Computed values

RbRhO2 (space group R-3m); PBEsol on HSE06 bands with spin–orbit coupling; one-third of the trace of the electron mobility tensor at 300 K: 14.78 cm² V⁻¹ s⁻¹; μn (⊥ c, T = 300 K): 17.04 cm² V⁻¹ s⁻¹; μn (∥ c, T = 300 K): 10.26 cm² V⁻¹ s⁻¹
intermetallic MgIr3 (space group Imm2), -2.25% equibiaxial strain in (001), other strain components zero; HSEsol; DOS near EF (about ±0.2 eV): 0.316 states/eV per atom; ⟨vF⟩: 7.783 10⁵ m/s; energy relative to the unstrained structure: 33.63 meV per atom; avg. in-plane stress (+ = tension): -18.30 GPa
GaIn5P5As (space group P3m1), biaxially strained by +1% in the (11-20) plane; PET-OMat-S (machine-learned potential); wavenumber of the lowest-lying optical phonon at the Brillouin zone centre (negative if imaginary): 32.83 1/cm
intermetallic Ta8In (space group I4/mmm); PBEsol; wavenumber of the lowest-lying optical phonon at the Brillouin zone centre (negative if imaginary): 68.68 1/cm
sphalerite ZnTe, +4.5% shear, axes [001] and [110]; DD-RSH-CAM; calculated band gap Eg: 2.2 eV [experimental value: unstrained ZnTe (F-43m): band gap = 2.39 eV (2 K)]
LiRbGeF6 (space group P312); GW (G₀W₀@PBEsol); calculated band gap Eg: 10.9 eV
AlCaPO (space group P6_3mc); r2SCAN; wavenumber of the lowest-lying optical phonon at the Brillouin zone centre (negative if imaginary): 97.95 1/cm; average κL at 300 K: 13.12 W/m-K; κ_lat ⊥ c at 300 K: 14.84 W/m-K; κph ∥ c at 300 K: 9.696 W/m-K; mean κ_lat of the monoisotopic crystal at T = 300 K: 13.30 W/m-K
rhombohedral Sb, biaxially strained by -1.5% in the (10-10) plane; PBEsol; mean atomic volume: 29 A^3/atom [experimental value: unstrained Sb (R-3m): volume = 30.20 Å³/atom (diffraction)]
ZrSnS2Te2 (space group P3m1), -0.75% uniaxial strain along [11-20]; rVV10; mean atomic volume: 28 A^3/atom
MgCdZn2S4 (space group Cm), +2.4% biaxial strain in the (001) plane, other dimensions held; TM; calculated minimum direct energy gap: 1.926 eV
ordered Sn0.25Si0.25Ge0.5 (space group Pmm2), under 4.5 GPa pressure; HSEsol; calculated minimum direct energy gap: 0.691 eV
Ta2CAs (space group R3m); rVV10; DOS near EF (about ±0.2 eV): 0.475 states/eV per atom; ⟨vF⟩: 5.440 10⁵ m/s
Ba3Pb2SnS6 (barium lead tin sulfide) (space group C2); PET-MAD-S 1.6 (machine-learned potential); mean atomic volume: 30 A^3/atom
intermetallic VPd2Zn (space group P4/mmm); PBEsol; ⟨ρλ⟩ (orientational average): 10.11 10⁻¹⁶ Ω m²; basal-plane ρλ: 10.09 10⁻¹⁶ Ω m²; c-axis resistivity–mean free path product: 10.14 10⁻¹⁶ Ω m²; Poisson's ratio from the Hill-averaged bulk and shear moduli: 0.303; vL (polycrystal): 5.541 km/s; transverse sound velocity vt of the polycrystalline aggregate: 2.943 km/s
intermetallic PdNiAgSn (space group I-4m2); HSEsol; DOS near EF (about ±0.2 eV): 0.340 states/eV per atom; ⟨vF⟩: 10.49 10⁵ m/s
YSc2S3 (yttrium scandium sulfide) (space group P-3m1); LDA (remark: doubtful: it includes the strain energy of another functional's geometry); formation energy per atom: -2.2 eV/atom
Nb4B2SnS (space group P-6m2); r2SCAN; DOS near EF (about ±0.2 eV): 0.368 states/eV per atom
BaSrIn2O6 (space group Fm-3m); LDA; compression modulus: 126 GPa
Mg2PbSiAs4 (space group I-4); SevenNet-l3i5 (machine-learned potential); Hill shear modulus: 15.51 GPa; E_Hill: 42.19 GPa; single-crystal elastic constant C11: 65.02 GPa; single-crystal elastic constant C12: 44.29 GPa; single-crystal elastic constant C13: 42.71 GPa; single-crystal elastic constant C33: 63.62 GPa
Zr2TaSiC4 (space group P3m1), under 4.5 GPa pressure; LDA; mean atomic volume: 13 A^3/atom
Zr2B (zirconium boride) (space group R3m); PBEsol; intrinsic resistivity at 300 K: 78 micro-ohm cm
intermetallic CaSc2Ni3 (space group P4/mmm); r2SCAN; a-axis lattice constant: 3.208 Å; unit-cell edge length c: 9.851 Å; mass per unit volume: 5.012 g/cm³; nearest-neighbor distance averaged over all atoms: 2.718 Å
ordered BaEuIn0.5Ga1.5Al2 (space group I4mm); HSE06; magnetic moment: 1.2 μB per atom
intermetallic LaRhNi (space group Imma); r2SCAN; DOS near EF (about ±0.2 eV): 0.637 states/eV per atom; direction-averaged Drude plasma frequency: 3.449 eV; ⟨ρλ⟩ (orientational average): 14.71 10⁻¹⁶ Ω m²
Hf2ZrN (hafnium zirconium nitride) (space group Cmmm), uniaxial strain ∥ [010]: -1.2%; MACE-MPA-0 (machine-learned potential); energy relative to the unstrained structure: 1.477 meV per atom; uniaxial stress σ (positive in tension): -2.201 GPa
CoCr2SnO6 (cobalt chromium tin oxide) (space group R3); HSE06; maximum site-projected spin moment: 2.663 Bohr magnetons
ordered In0.5Ga0.5N (space group R-3m), biaxially strained by +1.6% in the (10-10) plane; N12; energy relative to the unstrained structure: 4.746 meV per atom; avg. in-plane stress (+ = tension): 5.032 GPa
intermetallic InCu2Sn4 (space group R-3m); HSE06 (remark: without LO-TO splitting); maximum zone-center phonon frequency (no LO-TO splitting): 151 1/cm
TaHfVN3 (tantalum hafnium vanadium nitride) (space group P-6); r2SCAN; formation energy per atom: -1.3 eV/atom
CdSiPAs (space group I212121); HSE06; calculated band gap Eg: 1.9 eV
Al2In4NSbAs4 (space group Pm); PET-OMat-S (machine-learned potential); mean atomic volume: 26 A^3/atom
intermetallic Ti2NbNi (space group P4/mmm); HSE06; formation energy per atom: -0.1 eV/atom